{"formula": "trigonal HeCs2SiF6", "sg": "P-3m1", "xc": "r2SCAN0", "calculated band-gap energy [eV]": 9.87}
{"formula": "rhombohedral Sb2TeSe2", "sg": "R-3m", "xc": "hybrid DFT (HSE06)", "calculated band-gap energy [eV]": 0.79}
{"formula": "monoclinic K2S2O7", "sg": "C2", "xc": "hybrid DFT (HSE06)", "calculated band-gap energy [eV]": 7.16}
{"formula": "trigonal SrGaSiH", "sg": "P3m1", "xc": "r2SCANh", "calculated band-gap energy [eV]": 1.09}
{"formula": "rhombohedral K3AlZrBr10", "sg": "R3m", "xc": "DFT (r2SCAN)", "calculated band-gap energy [eV]": 3.34}
{"formula": "rhombohedral TaTeSe", "sg": "R3m", "xc": "optB86b-vdW", "calculated band-gap energy [eV]": 0.00}
{"formula": "orthorhombic Hf4Ta2O13", "sg": "Ima2", "xc": "hybrid DFT (HSE06)", "calculated band-gap energy [eV]": 4.40}
{"formula": "MnP-type NiSi", "sg": "Pnma", "xc": "r2SCAN+rVV10", "calculated band-gap energy [eV]": 0.00, "experiment": "band gap 0 eV (a metal, no gap)"}
{"formula": "trigonal Ag2HfF6", "sg": "P-3m1", "xc": "hybrid DFT (HSE06)", "calculated band-gap energy [eV]": 4.45}
{"formula": "cubic BeThF6", "sg": "Fm-3m", "xc": "hybrid DFT (HSE06)", "calculated band-gap energy [eV]": 9.14}
{"formula": "OsPS", "sg": "P21/c", "xc": "hybrid DFT (HSE06)", "calculated band-gap energy [eV]": 1.40}
{"formula": "tetragonal CeFe4Ni8", "sg": "I4/mmm", "xc": "DFT (r2SCAN)", "calculated band-gap energy [eV]": 0.00}
{"formula": "orthorhombic La2O2(CO3)", "sg": "Ama2", "xc": "DFT (r2SCAN)", "calculated band-gap energy [eV]": 4.37}
{"formula": "trigonal Cu2MgI4", "sg": "P-3m1", "xc": "r2SCAN+rVV10", "calculated band-gap energy [eV]": 2.38}
{"formula": "tetragonal AgV2O2F5", "sg": "I4/mmm", "xc": "r2SCAN+rVV10", "calculated band-gap energy [eV]": 2.14}
{"formula": "monoclinic C2Cl6", "sg": "C2/m", "xc": "hybrid DFT (HSE06)", "calculated band-gap energy [eV]": 5.98}
{"formula": "orthorhombic FePO4", "sg": "Pnma", "xc": "DFT (r2SCAN)", "calculated band-gap energy [eV]": 2.42}
{"formula": "cubic Cs2HfF6", "sg": "Fm-3m", "xc": "DD-r2SCANH with spin-orbit coupling", "calculated band-gap energy [eV]": 13.12}
{"formula": "NbBr4", "sg": "Cmce", "xc": "hybrid DFT (HSE06)", "calculated band-gap energy [eV]": 1.27}
{"formula": "cubic Na2Ca3Al2F14", "sg": "I213", "xc": "r2SCAN0", "calculated band-gap energy [eV]": 10.95}
{"formula": "orthorhombic B3PO3", "sg": "Amm2", "xc": "hybrid DFT (HSE06)", "calculated band-gap energy [eV]": 2.63}
{"formula": "rhombohedral RbFe(CO3)2", "sg": "R-3m", "xc": "hybrid DFT (HSE06)", "calculated band-gap energy [eV]": 2.92}
{"formula": "hexagonal Sm2O3", "sg": "P6322", "xc": "hybrid DFT (HSE06)", "remark": "4f levels left out", "calculated band-gap energy [eV]": 3.84, "experiment": "Sm2O3 (cubic bixbyite, Ia-3): band gap 4.81 eV (powder, diffuse reflectance)"}
{"formula": "trigonal ZnBe5N4", "sg": "P-3m1", "xc": "hybrid DFT (HSE06)", "calculated band-gap energy [eV]": 1.90}